Formula & Symmetry & Method & Remark & Result & measured \\
\hline
Co2YB6 & Immm & DFT (r2SCAN) & - & formation energy per atom -0.5 eV per atom & - \\
lanthanum nickel borocarbide (LaNi2B2C) & I4/mmm & DFT (PBE) & - & theoretical density 6.82 g/cm³; formation energy ΔEcp relative to the most competing phases -2 meV/atom; cohesive energy (E_coh) 6.12 eV per atom; density of states at the Fermi level 0.39 per eV per atom & - \\
Au3RbS2 & P-3m1 & DFT (r2SCAN) & - & r2SCAN-calculated ε_inf 5.94 & - \\
CuLa2TlSe4 & Cmcm & DFT (r2SCAN) & - & net magnetic moment μ 0.0 μB/atom & - \\
Be2Co & Fd-3m & the learned potential PET-OMATPES, at its own relaxed structure and not DFT's & - & equilibrium volume predicted by a machine-learned interatomic potential 9.10 Å^3/atom; MLFF-predicted E_form after MLFF relaxation -0.011 eV per atom; ΔE_MLIP vs. competing phases (all phases MLIP-relaxed) 236 meV/atom & - \\
Fe7O9F3 & P1 & r²SCAN+U & - & maximum atomic magnetic moment μ_max 3.91 Bohr magnetons; saturation magnetisation μ_0M_s 0.28 T; magnetic energy difference ΔE = E_other − EFM (lowest-energy other order) -238 meV per magnetic atom & - \\
BaLi2GeS4 & I-42m & r²SCAN+rVV10 & - & net magnetic moment μ 0.0 μB/atom & - \\
titanite-type CaSi2O5 & C2/c & DFT (r2SCAN) & - & compression modulus 181 GPa & bulk modulus 178.2 GPa (single crystal, single-crystal X-ray diffraction to 5.9 GPa) \\
SnCs2S3 & C2/m & DFT (r2SCAN) & - & r2SCAN-calculated ε_inf 3.44 & - \\
Zn2SiS4 & Pmc21 & r²SCANh & - & calculated lowest direct bandgap 4.36 eV; theoretical density 3.29 g/cm³; formation energy ΔEcp relative to the most competing phases 10 meV/atom & - \\
Ba2Li2TeO6 & R-3m & an optimally tuned hybrid with spin-orbit coupling & - & calculated E_gap 5.8 eV & - \\
NaCu6As3 & P-31m & DFT (r2SCAN) & - & net magnetic moment μ 0.0 μB/atom & - \\
tungsten sulfide selenide (WSeS) & P-3m1 & hybrid DFT (HSE06) & - & calculated E_gap 1.4 eV & WSeS (P3m1): optical gap 1.9 eV (film, 1 layer, 0 K, photoluminescence) \\
Hg2IBr3 & R-3 & hybrid DFT (HSE06) & - & calculated lowest direct bandgap 3.00 eV & - \\
ThSrBr6 & R-3 & r²SCAN+rVV10 & - & formation energy per atom -2.1 eV per atom & - \\
ThGeSi & P-6m2 & DFT (r2SCAN) & - & V/N 22 Å^3/atom & - \\
HBr2 & C2/m & hybrid DFT (HSE06) & - & calculated E_gap 3.3 eV & - \\
IrRuFe & P2/m & DFT (r2SCAN) & - & V/N 13 Å^3/atom & - \\
HfNaON & R-3m & r²SCAN+rVV10 & - & formation energy per atom -2.3 eV per atom & - \\
Ba2LaPuO6 & P21/c & DFT (r2SCAN) & - & theoretical density 7.19 g/cm³; formation energy ΔEcp relative to the most competing phases -49 meV/atom; cohesive energy (E_coh) 6.13 eV per atom & - \\
LiI7O18 & P3 & r²SCAN+rVV10 & - & formation energy per atom -0.4 eV per atom & - \\
TaTiGaO6 & P42nm & hybrid DFT (HSE06) & - & V/N 11 Å^3/atom & - \\
manganous oxide (MnO) & P-43m & r²SCAN+U & - & stabilisation energy of non-collinear magnetic order with respect to the lowest-energy collinear order 0.0 meV per magnetic atom; energy lowering due to spin noncollinearity with the structure frozen 0.0 meV per magnetic atom; energy gain of noncoplanar order over the lowest coplanar or collinear state 0.0 meV per magnetic atom; stabilisation energy of the lowest-energy order found (collinear or non-collinear) with respect to the candidate's own magnetic order 0.0 meV per magnetic atom; net magnetic moment per magnetic atom with unconstrained spin directions 2.50 Bohr magnetons; magnetisation μ₀M with spins free to rotate 0.87 T & - \\
NaOCN & P31 & DFT (PBE) & - & calculated lowest direct bandgap 4.52 eV & - \\
CrCsF4 & C2/c & r²SCAN+U & - & formation energy per atom -3.1 eV per atom & - \\
VZnBrCl3 & Pmc21 & r²SCAN+U & - & V/N 26 Å^3/atom & - \\
ULuCN & P4/mmm & DFT (r2SCAN) & - & maximum atomic magnetic moment μ_max 1.05 Bohr magnetons; saturation magnetisation μ_0M_s 0.00 T; unsigned degree of spin polarisation at EF 0.0 %; magnetic energy difference ΔE = E_other − EFM (lowest-energy other order) -41 meV per magnetic atom & - \\
MnNiRb2Br6 & P4/mbm & hybrid DFT (HSE06) & - & Eg^HSE06 2.75 eV & - \\
Ni2CdF7 & C2/c & r²SCAN+U & - & maximal altermagnetic spin-splitting energy 0.21 eV; average AM spin splitting 0.037 eV; energy of the lowest non-altermagnetic order relative to the lowest altermagnetic order 5.4 meV per magnetic atom & - \\
V2FeMgO8 & P-1 & r²SCAN+U & - & calculated lowest direct bandgap 0.92 eV & - \\
BaSi6ON8 & Pnnm & G0W0 with the Bethe-Salpeter equation (from r²SCAN) & estimated for the indirect exciton, with the direct one at 5.40 eV & calculated optical gap E_opt from G_0W_0 plus the Bethe-Salpeter equation 5.28 eV & - \\
CsCl-type TlLa & - & DFT (r2SCAN) & - & V/N 31 Å^3/atom & volume 30.49 Å³/atom (diffraction) \\